Simulation summary

According to PBE, CrNiP8 in P-31c has an E_f of -0.25 eV atom⁻¹. At the r2SCAN+U level, MoOF in Pmn2₁ shows a maximum local magnetic moment of 1.63 Bohr magnetons, a magnetization of 0.00 T and a min(E_non-FM) − E_FM of -37 meV per magnetic atom. According to PBE, yttrium oxyhydroxide (YO(OH)) in Pca2₁ has a calculated lowest direct bandgap of 4.68 eV. At the r²SCAN level, K2RuO4 in P-62m shows a mass density of 3.69 g/cm3 and an E_coh per atom of 4.24 eV atom⁻¹. According to PBE, Cs6PtTe2 in Immm has an E_f of -0.70 eV atom⁻¹. At the r²SCAN level, VCoAc₂O₆ in C2/m shows a maximum local magnetic moment of 2.51 Bohr magnetons, a magnetization of 0.00 T and a min(E_non-FM) − E_FM of -35 meV per magnetic atom. At the DD-RSH-CAM level, KF in Fm-3m shows a calculated minimum direct energy gap less the fundamental gap with the dielectric-dependent range-separated hybrid DD-RSH-CAM of 0.00 eV. At the HSE06 level, Bi₂LaLi₃ in P3̄m1 shows a calculated band-gap energy of 0.32 eV. According to r2SCAN+rVV10, vanadium diiodide (VI₂) in R3̄m has a calculated band-gap energy of 2.04 eV. At the vdW-DF-cx level, copper(I) iodide (CuI) in P3̄m1 shows an atomic volume of 25.8 Å3/atom. In the lab, CuI (F-43m) shows a volume of 29.08 Å³/atom (diffraction). According to r2SCAN+rVV10, Gd2Y3P4 in P-3m1 has an E_f of -1.65 eV atom⁻¹. According to PBE, V2N in Pnnm has a mass density of 6.13 g/cm3, a formation energy ΔE_cp relative to the most competing phases of 11 meV per atom, an E_coh per atom of 6.31 eV atom⁻¹ and a Fermi-level density of states of 0.64 per eV per atom. In experiments on V2N (P-31m), the density is 5.99 g/cm³.